Computed values

[HSE06 hybrid DFT] AuHfTiO5 (P-1): volume = 12.8 Å³ per atom
[r2SCAN meta-GGA] Ti2Ga2N (#11): volume = 14.2 Å³ per atom
[r²SCAN+rVV10] Cr2IrSe5 (#12): volume = 19.7 Å³ per atom
[r²SCAN+rVV10] YNbPd2Se5 (P1): volume = 23.0 Å³ per atom
[r2SCAN meta-GGA] Ti4O3N2 (#71): volume = 10.0 Å³ per atom
[r2SCAN meta-GGA] ZrNb2N4 (#60), spin-paired calculation: volume = 12.2 Å³ per atom
[r²SCAN+rVV10] MoAu5P4 (P-1): volume = 17.1 Å³ per atom
[r2SCAN meta-GGA] BaCu3Ga5 (#44): volume = 18.0 Å³ per atom
[r2SCAN meta-GGA] beta-Ga2O3 (C2/m), no spin: volume = 10.5 Å³ per atom; vs expt.: Ga2O3 (C2/m): volume 10.44 Å³/atom (273 K, diffraction)
[r²SCAN+U] YNiO(BO3) (P21/c): volume = 11.1 Å³ per atom
[r2SCAN meta-GGA] Y2Zn2O5 (#7): volume = 13.2 Å³ per atom
[r2SCAN meta-GGA] Co5Al4Si (#123): volume = 11.1 Å³ per atom
[r²SCAN+rVV10] ScMg3TiSb4 (C2): volume = 26.4 Å³ per atom
[r2SCAN meta-GGA] Al3BC3 (#194): volume = 11.4 Å³ per atom
[r²SCAN+rVV10] Fe2PdS4 (#15): volume = 19.9 Å³ per atom
[r2SCAN meta-GGA] BaBiCuF7 (#13): volume = 14.5 Å³ per atom